Computed values

YbAs (Fm-3m) (on the r2SCAN structure) was studied in HSE06, where its calculated VBM–CBM gap equals 0.0 eV. When it is measured, the band gap is 0 eV (a metal, no gap).
Within r2SCAN, triclinic zinc molybdenum oxide (P-1, triclinic) (structure from r2SCAN with the rVV10 vdW correction) (remark: of the electrons alone, at long wavelengths) is found to have an index of refraction (n) of 1.89 and a Δn of 0.0613.
rutile FeF2 (P42/mnm) was studied in rev-vdW-DF2, where its lattice constant a equals 4.671 Å and its c-axis lattice parameter equals 3.344 Å. In experiments on it, a = 4.7, c = 3.31 Å (rutile).
Within revPBE+D3, hexagonal Sc<sub>5</sub>Si<sub>3</sub> (P6<sub>3</sub>/mcm, hexagonal) is found to have a lattice constant a of 7.769 Å and a c-axis lattice parameter of 5.677 Å. When it is measured, a = 7.861, c = 5.812 Å (Mn5Si3 type).
zinc-blende boron monophosphide (F-43m, cubic) was studied in revPBE+D3, where its zone-center TO phonon frequency equals 838 1/cm. Measurements on it find a zone-centre TO phonon of 799 cm⁻¹ (zincblende, 298 K, Raman scattering).
Within PBEsol, hexagonal GaTi<sub>2</sub> (P6<sub>3</sub>/mmc, hexagonal) is found to have a lattice constant a of 4.475 Å and a c-axis lattice parameter of 5.387 Å. Measurements on it find a = 4.51, c = 5.5 Å (Ni2In type, approximate composition, X-ray diffraction).
Within BLYP, chalcopyrite AgGaSe2 (I-42d) is found to have a bulk modulus of 42 GPa. When it is measured, the bulk modulus is 59.8 GPa (chalcopyrite).
elemental rhodium was studied in BLYP, where its volume per atom equals 15 Å^3/atom. Experiment gives it a volume of 13.75 Å³/atom (diffraction).
Within BLYP, alpha′-NaO<sub>5</sub>V<sub>2</sub> is found to have a high-frequency relative permittivity of 6.78. Experimentally, it has an electronic permittivity of 4.9 (single crystal, along a, 300 K, oscillator fit to infrared reflectivity).
cubic rubidium hexabromotellurate(IV) (structure from r2SCAN with the rVV10 vdW correction) was studied in an optimally tuned hybrid with spin-orbit coupling, where its calculated VBM–CBM gap equals 3.1 eV. In experiments on Rb2TeBr6 (Fm-3m), the optical gap is 2.0 eV (300 K, diffuse reflectance).
γ-indium(II) selenide (R3m, rhombohedral) was studied in B3LYP (remark: it relaxed far from the starting structure), where its lattice constant a equals 4.139 Å and its c-axis lattice parameter equals 39.268 Å. Experiment gives InSe (R3m) a = 4, c = 24.946 Å (γ-3R, single crystal).
Within rVV10, perovskite potassium zinc trifluoride is found to have a calculated VBM–CBM gap of 3.5 eV.